Task: estimate the r2SCAN meta-GGA result for In4Al2P3N3 (Cm) (remark: doubtful: it includes the strain energy of another functional's geometry).
Answer: enthalpy of formation -0.32 eV per atom

Q: What does MACE-MPA-0 (machine-learned potential) give for w-BN (P63mc)?
A: The enthalpy of formation is -1.25 eV per atom.
Experiment gives it a formation enthalpy of -263.2 kJ/mol (powder, 298.15 K, fluorine bomb calorimetry).

Q: What does r2SCAN+rVV10 give for germanium monoxide (Cmce)?
A: The enthalpy of formation is -1.08 eV per atom.
Experimentally, GeO (phase not stated) has a formation enthalpy of -261.9 kJ/mol, or -1.357 eV/atom (298 K).

Q: What does DFT (PBEsol) give for Sr2TiNbO6 (P4/mmm)?
A: The enthalpy of formation is -3.15 eV per atom.

Q: What does MACE-MPA-0 (machine-learned potential) give for HfWCSn (R3m)?
A: The enthalpy of formation is -0.34 eV per atom.

Q: What does rev-vdW-DF2 give for PbZnSe2 (P3m1)?
A: The enthalpy of formation is -0.47 eV per atom.

Task: estimate the DFT (PBE) result for LaCoAl2 (Cmmm).
Answer: enthalpy of formation -0.40 eV per atom

Task: estimate the r2SCAN meta-GGA result for delafossite CuAlO2 (R-3m).
Answer: enthalpy of formation -2.34 eV per atom

Task: estimate the DFT (PBEsol) result for K2SbNbO6 (P4/mmm).
Answer: enthalpy of formation -2.10 eV per atom

Q: What does DFT (PBEsol) give for SrTi2HfO6 (Imm2)?
A: The enthalpy of formation is -3.07 eV per atom.

Task: estimate the r2SCAN+rVV10 result for cadmium chloride (R-3m).
Answer: enthalpy of formation -1.40 eV per atom
In the lab, CdCl2 (R-3m) shows a formation enthalpy of -391.5 kJ/mol (298 K).

Q: What does MACE-MPA-0 (machine-learned potential) give for In5P4Sb (I-4)?
A: The enthalpy of formation is -0.20 eV per atom.

Q: What does DFT (PBEsol) give for Zn2ScAl3O8 (R-3m)?
A: The enthalpy of formation is -2.77 eV per atom.

Q: What does rSCAN give for Ba3ZrTi2O9 (P4mm) (remark: doubtful: it includes the strain energy of another functional's geometry)?
A: The enthalpy of formation is -3.50 eV per atom.

Q: What does LAK give for SnSi4C5 (R3m) (remark: doubtful: it includes the strain energy of another functional's geometry)?
A: The enthalpy of formation is 0.05 eV per atom.

Q: What does DFT (PBEsol) give for Sn3Sb2Te6 (C2/m)?
A: The enthalpy of formation is -0.16 eV per atom.